LaInH6 [R-3m, rhombohedral] by optB86b-vdW -> E_f 0.00 eV atom⁻¹
LaAuSbBi [Pmm2, orthorhombic], -3% uniaxial strain along [001], other dimensions held by r2SCAN meta-GGA -> mean nearest-neighbour distance 3.066 angstrom, shortest Bi nearest-neighbour distance 2.961 angstrom, maximum first-shell bond length around bismuth 3.451 angstrom
AuCu4In3 [P3m1, trigonal] by PET-OMat-S (machine-learned potential) (remark: without LO-TO splitting) -> highest-frequency Γ mode without LO–TO splitting 206 1/cm
PtCuPTe2 [Cmc21], +2% biaxial strain in the (100) plane by LAK -> D(E) averaged from about 0.2 eV below to about 0.2 eV above E_F 0.233 states/eV per atom
C4H12I4N2 [P-1, triclinic], at 3 GPa by G0W0+BSE -> binding energy of the first direct exciton 0.927 eV, first bright exciton energy E_X 2.895 eV, refractive index at 589 nm including excitonic effects 2.327
SiO2 (silicon dioxide) [C2/m, monoclinic] by r2SCAN meta-GGA -> electron effective mass 0.67 m₀; vs observed: SiO2 (amorphous): electron mass 0.5 m_e (film, tunnelling effective mass, thermally grown thin oxide, Fowler-Nordheim tunnelling)
MnPd [P4/mmm, tetragonal], +3% biaxial strain in the (001) plane by PBEsol+DMFT (remark: not the ground state) -> calculated energy gap 0.00 eV
Cd2SnSiAs4 [Fmm2, orthorhombic] by r2SCAN0 (remark: doubtful: it includes the strain energy of another functional's geometry) -> energy relative to the I-4 ordering 64.27 meV atom⁻¹
CI3F3Ge [C2/m, monoclinic] by HSE06+D3 -> volume 32.1 Å³ per atom
Ga2Al5As4Bi3 [R3m, rhombohedral] by HSE06 hybrid DFT -> calculated energy gap 0.00 eV
SrRh2Ga2 [Fddd, orthorhombic] by HSE06 hybrid DFT (remark: doubtful: it includes the strain energy of another functional's geometry) -> E_f -0.86 eV atom⁻¹
ZrRuSi [Pnma], +1.2% uniaxial strain along [001] by SevenNet-0 (machine-learned potential) -> volume 16.4 Å³ per atom; vs observed: unstrained ZrRuSi (P-62m): volume 15.78 Å³/atom (diffraction)
HfRh3B [Pm-3m, cubic] by DFT (PBEsol) -> bulk modulus B_0 248 GPa
TaNi5 [F-43m, cubic] by SOGGA -> D(E) averaged from about 0.2 eV below to about 0.2 eV above E_F 0.743 states/eV per atom
Nb2CoIr [Pmn21], -3% biaxial strain in the (010) plane by DFT (PBEsol) -> D(E) averaged from about 0.2 eV below to about 0.2 eV above E_F 0.726 states/eV per atom, E_strain 9.434 meV atom⁻¹, ⟨σ_∥⟩ (tension positive) -1.740 GPa
Mg6S2SeTe3 [P3m1, trigonal] by PBEsol+D3 (remark: doubtful: it includes the strain energy of another functional's geometry) -> E_f -1.08 eV atom⁻¹